Computed values

## ZrFe5 in P63mc
r2SCAN meta-GGA results
maximum local magnetic moment: 3.14 μ_B
magnetization: 1.70 T
magnitude of the spin polarization at the Fermi level: 18 %
min(E$_{non}$-FM) − E$_{FM}$: 202 meV per magnetic atom

## SrNiF5 in C2/m
r²SCAN+U results
maximum local magnetic moment: 0.91 μ_B
magnetization: 0.00 T
min(E$_{non}$-FM) − E$_{FM}$: -70 meV per magnetic atom

## Ge4 Ir9 Lu4 in #139
DFT (PBE) results
density: 15.56 g/cm³
energy relative to the most stable decomposition products: 110 meV/atom
cohesive energy (E$_{coh}$): 6.38 eV per atom
electronic density of states at the Fermi level N(E$_F$): 0.75 per eV per atom

## EuOF (europium oxyfluoride) in #129
r2SCAN meta-GGA results
magnetization M: 2.0 μB per atom

## MgSO$_4$ (magnesium sulfate) in #63
r2SCAN meta-GGA results
magnetization M: 0.0 μB per atom

## Lu5Bi3 in P63/mcm
r2SCAN meta-GGA results
maximum local magnetic moment: 0.19 μ_B
magnetization: 0.05 T
magnitude of the spin polarization at the Fermi level: 2 %
min(E$_{non}$-FM) − E$_{FM}$: 2 meV per magnetic atom

## Cr1 Na3 O4 in #31
DFT (PBE) results
ΔH$_f$: -1.9 eV per atom

## Au1 O2 Rb1 in #63
HSE06 hybrid DFT results
calculated smallest direct band-gap energy E$_g$,dir: 3.76 eV

## monoclinic germanium phosphide
r²SCAN+rVV10 results
ΔH$_f$: 0.0 eV per atom
expt.: formation enthalpy -21 kJ/mol (298.15 K)

## As1 Bi1 Ni1 O5 in #2
DFT (PBE) results
ΔH$_f$: -1.1 eV per atom

## Cl1 F3 Tc1 in #118
r2SCAN meta-GGA results
volume per atom: 19 A^3/atom

## Br10 Cs4 I2 Sn3 in #12, gap: HSE06, wavelength: 1550, thickness: 500
r²SCAN+rVV10 with independent particles and HSE06's gap, where absorption reaches 1 per μm results
remark: by direct transitions alone, 0.06 eV above the indirect gap
photon energy at α = 1 × 10⁴ cm⁻¹: 0.62 eV

## Cr1 N4 V3 in #187
DFT (PBE) results
volume per atom: 8 A^3/atom

## Cr2 Fe3 Ge2 in #160
DFT (PBE) results
maximum local magnetic moment: 1.52 μ_B
magnetization: 0.27 T
magnitude of the spin polarization at the Fermi level: 100 %

## MgI$_2$ (magnesium iodide) in #227
PBEsol's bands and phonons, by Fröhlich's formula results
Fröhlich parameter max(α$_e$, α$_h$): 2.8

## RbCoCl3 in Pm-3m
r²SCAN+U+rVV10 results
maximum local magnetic moment: 2.64 μ_B
magnetization: 0.00 T
min(E$_{non}$-FM) − E$_{FM}$: -84 meV per magnetic atom
expt.: RbCoCl3 (P63/mmc): ordered moment 3.19 μB (for Co, 1.5 K, neutron powder diffraction)

## Cu2 Rb2 S4 Ti1 in #132
HSE06 hybrid DFT results
calculated band-gap energy: 2.6 eV
expt.: band gap 2.19 eV (optical absorption)

## BaWF6 in C2/m
r²SCAN+U results
density: 5.98 g/cm³

## OsO$_2$ (osmium dioxide) in #162
DFT (PBEsol) results
volume per atom: 10 A^3/atom
expt.: OsO2 (P42/mnm): volume 10.75 Å³/atom (diffraction)

## La3 Rb3 Se7 Sr1 in #160
HSE06 hybrid DFT results
calculated band-gap energy: 2.0 eV

## Hf1 Pb1 Se4 Tl2 in #15
r²SCAN+rVV10 results
volume per atom: 28 A^3/atom
expt.: volume 27.82 Å³/atom (296 K, diffraction)

## Eu1 Pb3 S4 in #65
r²SCAN+rVV10 results
density: 7.17 g/cm³
energy relative to the most stable decomposition products: 7 meV/atom
cohesive energy (E$_{coh}$): 4.12 eV per atom
electronic density of states at the Fermi level N(E$_F$): 0.11 per eV per atom

## Cr3CN2 in R-3m
DFT (PBE) results
density: 6.68 g/cm³
energy relative to the most stable decomposition products: 55 meV/atom
cohesive energy (E$_{coh}$): 5.46 eV per atom
electronic density of states at the Fermi level N(E$_F$): 0.70 per eV per atom

## Ag1 As1 Ba1 in #194
HSE06 hybrid DFT results
volume per atom: 28 A^3/atom
expt.: volume 27.32 Å³/atom (diffraction)

## Hg1 Pd2 Se3 in #164
r²SCAN+rVV10 results
volume per atom: 21 A^3/atom

## Ag2 Rb1 Se4 V1 in #28
r²SCAN+rVV10 results
magnetization M: 0.0 μB per atom

## SrLaAlO$_4$ (strontium lanthanum aluminate) in #107
r²SCANh results
magnetization M: 0.0 μB per atom

## WO3 in P63
r²SCAN+D4 results
ΔH$_f$: -2.3 eV per atom
expt.: WO3 (yellow, P21/c): formation enthalpy -840 kJ/mol (298 K)

## In2TeS in Pmn21
r²SCAN+rVV10 results
density: 5.71 g/cm³
cohesive energy (E$_{coh}$): 3.23 eV per atom

## NaBi(CO3)2 in R32
HSE06 hybrid DFT results
calculated band-gap energy: 5.1 eV

## Co1 K1 O3 Rb1 in #11
r²SCAN+U results
volume per atom: 19 A^3/atom

## fluorite uranium dioxide
r²SCAN+U results
ΔH$_f$: -3.7 eV per atom
expt.: formation enthalpy -1085 kJ/mol (uraninite, 298.15 K, combustion calorimetry)